First-principles data

[GGA-PBE] Cs2Pt3S2Se2 (space group Fmm2), -2% biaxial strain in the (001) plane: strain energy Es = 5.898 meV atom⁻¹, average in-plane stress (σxx + σyy)/2 (tensile > 0) = -1.536 GPa
[LDA] tetragonal RuTiLa2O6 (space group #123): mean atomic volume = 11.7 Å³ per atom
[GGA-PBEsol] cubic PtZrGe (space group #216), 4 GPa: mean atomic volume = 18.8 Å³ per atom [measured: PtZrGe (Pnma) at ambient pressure: volume = 16.91 Å³/atom (295 K, diffraction)]
[GGA-PBEsol] hexagonal SiIn (space group #186): volumetric mass density = 4.578 g/cc, avg. NN distance rNN = 2.546 angstrom, unit-cell edge length a = 3.946 angstrom, c lattice constant = 7.688 angstrom, shortest interatomic distance involving In = 2.546 angstrom
[GGA-PBEsol] monoclinic V6O7F5 (space group #5): magnetization M = 0.61 μB per atom
[GGA-PBEsol] PbGe3 (space group P63mc): electronic density of states near the Fermi level (within about 0.2 eV) = 0.196 states/eV per atom
[PW91] tetragonal PbSnBa2O6 (space group #123) (remark: doubtful): electronic density of states near the Fermi level (within about 0.2 eV) = 0.058 states/eV per atom
[GGA-PBEsol] orthorhombic NiCo2Si6 (space group #71), 8 GPa: unit-cell edge length a = 3.726 angstrom, lattice parameter b = 5.272 angstrom, c lattice constant = 11.17 angstrom, volumetric mass density = 5.223 g/cc, avg. NN distance rNN = 2.274 angstrom, smallest first-neighbour distance of silicon = 2.268 angstrom
[GGA-PBEsol] tetragonal Pb2Pd (space group #140), 1 GPa: unit-cell edge length a = 6.850 angstrom, c lattice constant = 5.792 angstrom, volumetric mass density = 12.73 g/cc, avg. NN distance rNN = 2.930 angstrom, smallest first-neighbour distance of lead = 2.947 angstrom, maximum first-shell bond length around lead = 3.652 angstrom [measured: Pb2Pd (I4/mcm) at ambient pressure: a = 6.863, c = 5.84 Å (powder XRD)]
[vdW-DF-C09] NaBiTi2O6 (space group P4/mmm) (remark: doubtful): direction-averaged hole mass mh (harmonic mean) = 1.624 m₀
[PBE+D3(BJ)] orthorhombic Ca3P4 (space group #43): direction-averaged hole mass mh (harmonic mean) = 1.309 m₀
[GGA-PBEsol] cubic SnTi2BaO6 (space group #225): B0 = 185 GPa